First-principles data

Crystal	Symmetry	System	Theory	Remark	Volume [Å3/atom]	expt.
BeCd3Mg2S6	P3m1, no. 156	-	PET-OMat-S (machine-learned potential)	-	23.2	-
In3Mg4Sn	P4/mmm, no. 123	-	PET-OMat-S (machine-learned potential)	-	23.7	-
C5H4N2O2	P21/m, no. 11	at 2 GPa	r²SCAN+D3(BJ)	-	8.6	C5H4N2O2 (P21/m) at ambient pressure: volume 10.17 Å³/atom (293 K, diffraction)
Cu6SnMoS8	F-43m	-	HSE06	-	20.1	-
AlCo2Cu	P4/mmm, no. 123	-	PBEsol	-	11.2	-
Ag3BiO4	Amm2	-	PBEsol	-	14.9	-
C4H3N3	Pc, no. 7	at 1.5 GPa	rVV10	-	9.5	C4H3N3 (Pc) at ambient pressure: volume 10.74 Å³/atom (158 K, diffraction)
Cd2CoHgTe4	Pmm2	-	PBEsol	doubtful: it relaxed to a cell whose proportions differ from the given one's by over 8%	31.2	-
BaSe3Ti	P3m1, no. 156	-	r2SCAN	-	27.2	-
Mn4Ni5	I4/mmm, no. 139	-	MEAM (force field)	not the ground state	11.6	-
AlInPt6	P4/mmm, no. 123	-	r²SCAN+SOC	-	15.4	-
As5In6Sb	P3m1, no. 156	-	LDA	-	28.2	-
MnSnS3	P21/m	spins ferromagnetic	rev-vdW-DF2	-	23.1	-
IrRhSi2	P21/m, no. 11	-1% biaxial strain in the (010) plane	r2SCAN	-	13.8	-
Al2BaO6Ti	R3, no. 146	R3 order with 33% unlike pairs	PBEsol	-	13.7	-
LuTaO4	Cmc21	+1% uniaxial strain along [001]	PET-MAD-S 1.6+D3(BJ) (machine-learned potential)	-	12.8	unstrained LuTaO4 (P2/c): volume 11.92 Å³/atom (diffraction)